When an isolated sheet of BiSScSeTe is calculated with DFT-LDA (remark: doubtful), the ionisation energy is 5.69 eV. We ran MEAM (force field) on the (111) surface of L12 Pd3Fe [Pm-3m] (4.5 Å film) and found that its surface energy γ is 1.77 J m-2. We ran HSEsol on a neutral Pb vacancy in Pb2ZrTiO6 [Pm] (30-atom cell) (remark: doubtful) and found that its calculated largest E_g near the Fermi energy is 2.058 eV. As measured, MgO3Zn2 (alloy, P63mc) has a band gap of 3.99 eV (film, optical transmission). We ran HSEsol on the (11-20) facet of MgO3Zn2 [P3m1, No. 156] (film thickness 6.5 Å) and found that its calculated lowest direct band-gap energy E_dir is 3.371 eV.